Simulation summary

| formula | symmetry | system | functional | remark | result | expt. |
|---|---|---|---|---|---|---|
| ZrSiO₄ | #141 | - | DFT-r2SCAN | - | highest zone-centre vibrational wavenumber excluding the longitudinal-optical (LO) shift 1011 cm-1; phonon frequency ω of the strongest Raman-active mode with 120 < ω < 400 cm⁻¹ 348 cm-1; differential Raman cross-section per unit volume of the most intense peak between 120 and 400 cm⁻¹ 80.1 10⁻⁹ per cm and steradian; area of the dominant Raman band in the 120–400 cm⁻¹ window normalised to the whole-spectrum area 26 %; combined scattering efficiency of all Raman peaks from 120 to 400 cm⁻¹ (longitudinal optical phonons omitted) 133.0 10⁻⁹ per cm and steradian | highest zone-centre phonon = 1008 cm⁻¹ (zircon, tetragonal, Raman spectroscopy) |
| Ti₄Li₃O₈ | #8 | - | r2SCAN, for the best-conducting or the mean polarisation | - | first plasmon energy E_p (best-conducting or mean polarisation) 1.54 eV | - |
| Sc2MgIr2Sb2 | R-3m | - | DFT-r2SCAN | - | shear modulus 31 GPa; Young's modulus 84 GPa | - |
| CAsOF₇ | #2 | - | DFT-HSE06 | - | calculated energy band gap 7.4 eV | - |
| LuSb₃O₆ | #148 | gap: HSE06, wavelength: 589, thickness: 500 | r2SCAN with independent particles and HSE06's gap, where absorption reaches 1 per μm | by direct transitions alone, 0.16 eV above the indirect gap | absorption onset (α = 1 μm⁻¹) 3.80 eV | - |
| WNb₃ | #71 | - | DFT-r2SCAN | - | theoretical density 11.03 g/cm³; energy above the convex hull of competing phases 9 meV per atom; atomisation energy per atom 6.84 eV/atom; D(E_F) 1.03 per eV per atom | - |
| Mo₄BiCs₅O₁₆ | #15 | - | DFT-HSE06 | - | calculated energy band gap 4.9 eV | - |
| rock-salt MgS | #225 | temperature: 300 | Boltzmann equation in the hybrid HSE06 | - | mean phonon thermal conductivity at 300 K from Boltzmann transport with the HSE06 hybrid functional 15.76 W/mK; lattice thermal conductivity along the least conductive direction at 300 K (BTE, HSE06) 15.76 W/mK; max-to-min anisotropy ratio of the phonon thermal conductivity at 300 K from HSE06 BTE calculations 1.00; average fractional linewidth Γ/ω at T = 300 K from the HSE06 phonon BTE 1.48 %; relative coherence contribution to the lattice thermal conductivity at 300 K (BTE, HSE06) 1.33 % | - |
| Y₅CN₄ | #139 | - | r2SCAN, from the Fermi surface | - | average Drude plasma frequency 2.57 eV | - |
| Be₄GeTe₅ | #156 | - | r2SCAN+rVV10 | - | theoretical density 5.26 g/cm³; energy above the convex hull of competing phases 45 meV per atom; atomisation energy per atom 3.55 eV/atom | - |
| InHg₂Ag₃ | #13 | - | r2SCAN, from the Fermi surface | - | average Drude plasma frequency 7.30 eV | - |
| HfMgCu₂O₄ | #58 | - | r2SCAN+U | - | net spin moment 0.0 μ_B/atom | - |
| SiPF₇ | #1 | (1-11) facet | r2SCAN+rVV10 | - | surface energy σ 0.1 J m-2 | - |
| Pb4Zr3TiO12 | I4mm | - | DFT-r2SCAN | - | net spin moment 0.0 μ_B/atom | - |
| BiYRa₂O₆ | #225 | (311) facet | DFT-r2SCAN | - | surface energy σ 1.4 J m-2 | - |
| Li₄B₃C₅ | #25 | - | DFT-r2SCAN | - | theoretical density 2.27 g/cm³; atomisation energy per atom 5.56 eV/atom; D(E_F) 0.066 per eV per atom | - |